Simulation summary

We ran HSE12 on Cu at the Fe position (Cu_Fe) (site 3 of 3) in orthorhombic MnFe₃B₄ (Pmm2, No. 25) (sublattice concentration 1/12) and found that its electronic DOS in a window of about ±0.4 eV centered on the Fermi energy is 0.202 states/eV per atom, its spin polarisation in the vicinity of the Fermi level is -22.87 %, its net magnetic moment of the simulation cell (spin only) is 35.47 μ_B and its largest on-site spin moment is 2.965 μ_B. When the tetragonal Sc₄Rh₅In(110) surface (P4/mmm, No. 123) (6.8 Å thick layer) is calculated with r²SCAN, the electron work function is 4.20 eV. In experiments on TiNi2Ga (Fm-3m), the volume is 12.71 Å³/atom (diffraction). We ran GGA-PBEsol on tetragonal TiNi₂Ga (P4/mmm, No. 123) and found that its atomic volume is 12.6 Å³/atom. When tetragonal LuScV₂O₈ (I-4, No. 82) is calculated with HSE, the volumetric mass density is 5.686 g/cm^3, the mean nearest-neighbour distance is 1.806 Å, the unit-cell parameter a is 4.917 Å, the c lattice constant is 10.87 Å, the Sc–neighbour distance averaged over the 8 closest atoms is 2.259 Å and the Lu–neighbour distance averaged over the 8 closest atoms is 2.317 Å. When tetragonal AgSn₄Sb₅ (I4/mmm, No. 139) is calculated with GGA-PBEsol, the bulk modulus B is 61 GPa. We ran MS1 on the tetragonal TaAu₂Cu(110) surface (P4/mmm, No. 123) (8.2 Å thick layer) and found that its electronic DOS in a window of about ±0.2 eV centered on the Fermi energy is 0.682 states/eV per atom. As measured, Ba2BiTaO6 (R-3) has a band gap of 3.2 eV (film, 40 nm, optical absorption). When Sr at the Ba position (Sr_Ba) in monoclinic Ba₂BiTaO₆ (C2/m, No. 12) (sublattice concentration 1/8) is calculated with HSE, the calculated maximum gap around the Fermi energy is 3.712 eV and the calculated electronic gap between occupied and empty levels is 3.712 eV. When the tetragonal ThCuAsO(100) surface (P4/nmm, No. 129) (3.9 Å thick layer) is calculated with N12-SX (remark: doubtful: this k-mesh is coarse for a metal), the valence band maximum below the vacuum level is 3.65 eV. We ran r²SCAN on Pt at the Ge position (Pt_Ge) (site 2 of 2) in trigonal Pd₂Ge (P31m, No. 157) (sublattice concentration 1/9) (remark: doubtful) and found that its substitution energy is 1.80 eV. We ran HSE06+D3(BJ) on a neutral Bi-on-Sb antisite (Bi_Sb) (next to 3 Se and 3 Te) in trigonal Bi₄Sb₂Se₃Te₆ (P3m1, No. 156) (60 atoms per supercell) and found that its calculated maximum gap around the Fermi energy is 0.656 eV and its calculated electronic gap between occupied and empty levels is 0.656 eV. We ran DFT-LDA on cubic RhPtGe (F-43m, No. 216) (remark: doubtful: it includes the strain energy of another functional's geometry) and found that its formation energy per atom is -0.45 eV per atom. When Mo at the Cr position (Mo_Cr) in LiMgPdSn-type CrFeCoGa (sublattice concentration 1/8) is calculated with GGA-PBEsol, the electronic DOS in a window of about ±0.4 eV centered on the Fermi energy is 0.970 states/eV per atom, the spin polarisation in the vicinity of the Fermi level is 76.11 %, the net magnetic moment of the simulation cell (spin only) is 16.07 μ_B and the largest on-site spin moment is 1.474 μ_B. When triclinic WSe₆ICl₆ (P-1, No. 2) is calculated with SOGGA, the electronic DOS in a window of about ±0.4 eV centered on the Fermi energy is 0.555 states/eV per atom. When hexagonal SrMgZn (P-6m2, No. 187) is calculated with r²SCAN, the electronic DOS in a window of about ±0.4 eV centered on the Fermi energy is 0.707 states/eV per atom. When a slab model of the (010) surface of MnIr₅ (t ≈ 11 Å, outermost Ir atoms replaced with Co) is calculated with vdW-DF-cx, the electronic DOS in a window of about ±0.2 eV centered on the Fermi energy is 1.554 states/eV per atom, the spin polarisation in the vicinity of the Fermi level is -12.77 % and the largest on-site spin moment is 1.874 μ_B. We ran r²SCAN on the tetragonal Sc₄ZrN₄(001) surface (I4/m, No. 87) (8.9 Å thick layer) and found that its electron work function is 2.44 eV.